DFT results

At the r²SCAN+rVV10 level, sodium beryllium aluminum fluoride (Na2Be3Al2F14) in No. 4 shows a lowest optical vibration at Γ of 41 cm⁻¹ and a highest vibration at Γ, with the longitudinal shift of 950 cm⁻¹.
According to r²SCAN, NbMoB4 in Immm has a density of 7.16 g/cm³, a cohesive energy of 6.65 eV/atom and a states at Fermi level of 0.39 per eV per atom.
According to r²SCAN+rVV10, intermetallic Li2PbBi in No. 225 has a volume of 22.6 Å³/atom.
At the r²SCAN level, Ti8Nb2Al2Sn3 in P-6m2 shows an energy of formation of -0.33 eV/atom.
At the r²SCAN+rVV10 level, lithium zinc vanadium sulfide (LiZnVS4) in No. 82 shows a volume of 21.6 Å³/atom.
At the r²SCAN with independent particles and HSE06's gap, at long wavelengths level, ClF2Si in No. 2 (gap: HSE06, wavelength: 589, thickness: 500) shows a long-wave refractive index by independent particles of 1.60 and a long-wave birefringence by independent particles of 0.098.
According to Boltzmann equation in PET-MAD (on a structure that the potential relaxed and DFT didn't), Al5Sb2As3 in I-4m2 (temperature: 300) has a free path beyond which half of the heat is carried at 300 K by the Boltzmann equation in a learned potential of 185.3 nm.
At the r²SCAN+rVV10 level, Na3RhF6 in Fm-3m (remark: without LO-TO splitting) shows a top optical phonon of 612 cm-1.
According to r²SCAN+rVV10, Hf5Te4 in I4/m has a density of 10.86 g/cm³, an energy above competing phases of 10 meV/atom, a cohesive energy of 5.57 eV/atom and a states at Fermi level of 0.57 per eV per atom.
According to r²SCAN+rVV10, tin chloride (SnCl3) in No. 146 has a calculated band gap of 2.44 eV.
According to DD-r²SCANH with spin-orbit coupling, RbSrBiO3 in P-3m1 has a calculated band gap of 5.34 eV.
According to a fit to the RPA's screening (on r²SCAN's bands), AsGa2H2Sr in No. 8 has an inverse range of the screening of 1.16 Å⁻¹.
According to r²SCAN+rVV10, In7LuP8S32 in No. 5 (treated as non-magnetic) has a volume of 24.1 Å³/atom.
At the r²SCAN+rVV10 level, Ag2SbTe3 in No. 164 shows a mean absorption of a small sphere in water from 700 to 1350 nm of 4.5 μm² per μm³ and a mean absorption of a small sphere in water from 400 to 700 nm of 9.2 μm² per μm³.
According to r²SCAN, from the optical spectrum, Ni2GaAl2Ge in P-4m2 has a plasma energy of the free electrons of 7.13 eV.
According to PBE, potassium gold cadmium arsenide (KAuCd4As2) in No. 166 has an energy of formation of -0.28 eV/atom.
At the r²SCAN level, KHf2SbO6 in R3m shows an energy of formation of -2.88 eV/atom.
At the r²SCAN level, LaPdSb2 in P4/nmm shows a phonon-limited resistivity at 300 K along the best direction of 75.79 μΩ cm.
At the r²SCAN level, lead bromide (PbBr2) in No. 141 shows an energy of formation of -1.03 eV/atom. In the lab, PbBr2 (PbCl2 type, Pnma) shows a formation enthalpy of -66.2 kcal/mol (298 K).
At the the Wannier-Mott model (on r²SCAN's masses and permittivity) level, Cd3O2S in No. 36 shows a radius of the exciton by the Wannier-Mott model of 38.4 Å and a binding energy of the exciton by the Wannier-Mott model of 0.031 eV.
According to r²SCAN, GeO4Pt in No. 43 has an energy above competing phases of 1 meV/atom.
At the evGW0 level, Hg2SO4 in Pmma shows a calculated band gap of 3.70 eV.
At the r²SCAN level, KZnAlAs2 in P3m1 shows a density of 3.82 g/cm³ and a cohesive energy of 2.90 eV/atom.
At the r²SCAN+rVV10 level, intermetallic Ba2SrHg2 in No. 127 shows a density of 6.44 g/cm³, an energy above competing phases of 38 meV/atom, a cohesive energy of 2.04 eV/atom and a states at Fermi level of 0.92 per eV per atom.
At the r²SCAN+rVV10 level, intermetallic Na2LiBi in No. 160 shows a density of 4.40 g/cm³ and a cohesive energy of 2.09 eV/atom.
According to r²SCAN+rVV10, potassium mercury tin fluoride (K2Hg3Sn2F12) in No. 12 (window: 120 400) has a strongest Raman line between 120 and 400 cm⁻¹ of 132 cm⁻¹, a scattering efficiency of the strongest Raman line between 120 and 400 cm⁻¹ of 283.4 10⁻⁹ per cm and steradian, a scattering efficiency of all the Raman lines between 120 and 400 cm⁻¹, longitudinal ones aside of 406.8 10⁻⁹ per cm and steradian, a share of the strongest Raman line between 120 and 400 cm⁻¹ in the spectrum's area of 31 % and a highest vibration at Γ, without the longitudinal shift of 590 cm⁻¹.
According to HSE06, SrTe in F-43m has a calculated band gap of 3.56 eV. Experimentally, SrTe (Fm-3m) has a smallest direct gap of 3.6 eV (optical spectroscopy).
At the r²SCAN, static, by perturbation theory level, F2HOSb in No. 9 shows a powder's static d of 1.84 pm/V and a largest static d for like polarisations of 2.88 pm/V.
At the PBEsol level, L12 NbZn3 in Pm-3m shows a product of λ and the phonons' mean square energy of 76 meV² and a logarithmic mean energy of the phonons that couple of 18.5 meV.
At the r²SCAN+rVV10 level, copper zirconium chloride (Cu2ZrCl6) in No. 147 shows a density of 3.53 g/cm³, an energy above competing phases of 18 meV/atom and a cohesive energy of 3.92 eV/atom.
According to r²SCAN, niobium nickel phosphide (Nb4NiP) in No. 124 has an energy of formation of -0.50 eV/atom.
According to r²SCAN, LiMg2In3 in Pmma has a width of the hyperbolic range of photon energy of 0.00 eV, a chroma C* of 2, a lightness L* of 90, a redness a* of 1, a yellowness b* of 1 and a least plasma energy over polarisations of 5.93 eV.